A 2D sheet of hexagonal tantalum(IV) selenide (P6_3/mmc, No. 194) (1 layer) was studied in optB88-vdW, where its cleavage energy equals 0.4 J/m2.
the (11-20) trigonal ScYAlN3 surface (P3m1, No. 156) (7.9 Å film) was studied in PBEsol, where its electron affinity equals 2.5 eV.
the (0 1 0) orthorhombic ZrTiSi4 surface (Pmmn, No. 59) (7.2 Å film) was studied in PBEsol, where its work function equals 4.3 eV.
NiCuAl2 (P4/mmm) was studied in PBEsol, where its bulk modulus equals 152 GPa.
Within PBE, a neutral C vacancy (site 6 of 8) in TiSiC2 (P3m1) (48-atom cell) (remark: doubtful: the moment doesn't fit the electron count, so bands are partly filled on this k-mesh) is found to have a net spin moment of the cell of 1.034 μB and a largest spin moment on one atom of 0.117 μB.
orthorhombic Ge2SeS (Pmc2_1, No. 26) was studied in HSE06@PBE, where its calculated band gap equals 1.5 eV. As measured, Ge2SeS (alloy, Pnma) has a band gap of 1.28 eV (optical absorption).
Within PBEsol, CV2 (Pbcn) is found to have a lattice constant a of 4.506 Å, a lattice constant b of 5.673 Å, a lattice constant c of 4.980 Å, a density of 5.944 g/cm³, a mean distance to the nearest neighbour of 1.990 Å and a shortest distance between two atoms of 1.990 Å. Measurements on CV2 (Pbcn) find a = 4.567, b = 5.744, c = 5.026 Å (diffraction, on the paper's own axes). Measurements on CV2 (hexagonal close-packed, P63/mmc) find a density of 5.665 g/cm³.
Within HSE06, tetragonal YScN2 (P4/mmm, No. 123) is found to have a calculated smallest direct gap of 0.956 eV.
Within PBE, CrSn2 (P6222) is found to have a density of states within about 0.2 eV of the Fermi level of 0.658 states/eV per atom, a spin polarisation near the Fermi level of 1.86 % and a largest spin moment on one atom of 2.824 μB.
A 2D sheet of trigonal ZrSSe (P3m1, No. 156) (5 layers) was studied in PBE+D3(BJ) (remark: doubtful), where its ionization energy equals 5.7 eV.
Within PBEsol, Ge substituting for Al (site 1 of 2) in GaAl2BSb4 (P3m1) (1 in 8) is found to have a density of states within about 0.4 eV of the Fermi level of 0.137 states/eV per atom.
A neutral Al vacancy in Rh2CoNiAl4 (P4/mmm) (32-atom cell) was studied in r²SCAN, where its density of states within about 0.4 eV of the Fermi level equals 0.348 states/eV per atom, its spin polarisation near the Fermi level equals 17.26 % and its largest spin moment on one atom equals 0.642 μB.
the (0 0 1) monoclinic Mn2AlSb surface (P2_1, No. 4) (14.8 Å film) was studied in PBE, where its net magnetic moment equals 1.3 μB/atom.
Within PBE+U, cubic KNaNiF6 (F-43m, No. 216) is found to have a mean electron effective mass of 2.36 m_e.
Zn-site Al (AlZn) in trigonal MgZnO2 (P3m1, No. 156) (16.7% Al) was studied in r²SCAN, where its lattice constant a equals 3.266 Å, its lattice constant c equals 5.123 Å, its mean distance from the doped site to its 4 nearest neighbours equals 1.796 Å and its change in volume per atom equals 0.072 %.
the (0001) hexagonal Nb3Te4 surface (P6_3/m, No. 176) (3.7 Å film) was studied in r²SCAN, where its work function equals 4.3 eV.
Within LDA, hexagonal BaGe3 (P6_3/mmc, No. 194) (remark: doubtful: the k-mesh, or the interpolation on it, may be too coarse) is found to have a volume of 24 Å³/atom.
A 2D sheet of CrSiTeS2 was studied in PBE (remark: not the ground state; doubtful), where its largest spin moment on one atom equals 2.790 μB.
Within rev-vdW-DF2, hexagonal molybdenum(IV) telluride (under +1% of biaxial strain in the (0001) plane) is found to have a lattice constant a of 3.570 Å and a lattice constant c of 13.99 Å. In experiments on unstrained MoTe2 (2H hexagonal, P63/mmc), a = 3.519, c = 13.963 Å (powder, 300 K, X-ray pair distribution function refinement).
Within PBE+D3(BJ), Se-site P (PSe) (next to 3 In) in rhombohedral InGaSe2 (R3m, No. 160) (1 in 14) is found to have a calculated gap between filled and empty levels of 0.000 eV.
Within PBE, the (111) surface of VPt3 (Pm-3m) (6.8 Å film) is found to have a mean distance to the nearest neighbour of 2.705 Å, a distance between the film's outermost nuclei of 4.478 Å and a shortest distance between two atoms of 2.694 Å.
Within HSE06@PBE, trigonal GaAlTe2 (P3m1, No. 156) is found to have a calculated smallest direct gap of 1.719 eV.
Within HSE06@PBE, a 2D sheet of tetragonal barium tin tetrafluoride (1 layer) is found to have a calculated band gap of 5.2 eV.
Within PBEsol, cubic Zr3V (Fm-3m, No. 225) is found to have a calculated band gap of 0.0 eV.